{"compound": "tetragonal InGaN2", "space_group": "P-4m2", "method": "DFT (PBEsol)", "remark": "without LO-TO splitting", "highest-frequency Γ mode without LO–TO splitting [1/cm]": 611}
{"compound": "cubic TiPd2Ag", "space_group": "Fm-3m", "method": "PET-OMAD-S (machine-learned potential)", "remark": "without LO-TO splitting", "highest-frequency Γ mode without LO–TO splitting [1/cm]": 196}
{"compound": "MgHgSe2", "space_group": "R3m", "system": "-1.6% biaxial strain in the (0001) plane", "method": "DFT (PBE)", "remark": "without LO-TO splitting", "highest-frequency Γ mode without LO–TO splitting [1/cm]": 265}
{"compound": "cubic Li2CuSb", "space_group": "F-43m", "system": "(001) in-plane biaxial strain of +2%", "method": "PET-MAD-S 1.6+D3(BJ) (machine-learned potential)", "remark": "without LO-TO splitting", "highest-frequency Γ mode without LO–TO splitting [1/cm]": 363}
{"compound": "Sb2STe2", "space_group": "R3m", "system": "at 3 GPa", "method": "PET-OMat-S+D3(BJ) (machine-learned potential)", "remark": "without LO-TO splitting", "highest-frequency Γ mode without LO–TO splitting [1/cm]": 203}
{"compound": "rhombohedral AlBSb2", "space_group": "R3m", "method": "r2SCAN meta-GGA", "remark": "without LO-TO splitting", "highest-frequency Γ mode without LO–TO splitting [1/cm]": 554}
{"compound": "ceria (CeO2)", "space_group": "Fm-3m", "system": "+1.5% biaxial strain in the (111) plane", "experiment": "unstrained CeO2 (cubic fluorite, Fm-3m): highest zone-centre phonon = 464 cm⁻¹ (ceramic, 300 K, Raman scattering)", "method": "DFT (PBEsol)", "remark": "without LO-TO splitting", "highest-frequency Γ mode without LO–TO splitting [1/cm]": 427}
{"compound": "monoclinic GaAl2BN4", "space_group": "Pm", "method": "DFT (PBE)", "remark": "without LO-TO splitting", "highest-frequency Γ mode without LO–TO splitting [1/cm]": 906}